Computed values

Crystal  Space group  Case  measured  Theory  Volume [Å^3/atom]
BaRuAs  P4/nmm  -  -  MACE-MPA-0 (machine-learned potential)  28.9
ScSbO₄  Cmmm  (010) plane strained biaxially by -1%  -  r2SCAN meta-GGA  11.7
Mo2RhCo  Pmmm  +1.2% uniaxial strain along [001]  -  HSE06 hybrid DFT  13.5
H₂HgNCl  Pmma  uniaxial strain ε = -1% along [010]  -  rVV10  15.4
Ga₆BAs₇  R3m  -  -  HSE06 hybrid DFT  21.6
Mo2N  P63/mmc  -  Mo2N (I41/amd): volume = 11.76 Å³/atom (diffraction)  HSE06 hybrid DFT  11.8
LaInSc₂Te₂  P4mm  -  -  DFT (PBEsol)  26.6
Sr₂Ag₂Al  Immm  -  -  PET-OMAD-S (machine-learned potential)  26.2
InB₄P₄Sb  I4̄  -  -  DFT-LDA  14.5
YSc₄AlN₆  P3̄m1  -  -  DFT (PBEsol)  11.2
Ta₄NbWC₃  P3m1  -  -  N12  13.3
NbNi2  Immm  +1.2% biaxial strain in the (001) plane  -  r2SCAN+rVV10  12.9
ScZrRuPt  F-43m  +1% biaxial strain in the (001) plane  -  PET-OMat-S (machine-learned potential)  17.8
NbS₂Cl₂  C2/m  -  volume = 21.75 Å³/atom (diffraction)  r2SCAN+D3(BJ)  21.6
ZnIn₂S₂Se₂  P1  -  -  r2SCAN+SOC  25.8
RhPSe  P2₁3  under 10 GPa  -  r2SCAN meta-GGA  15.6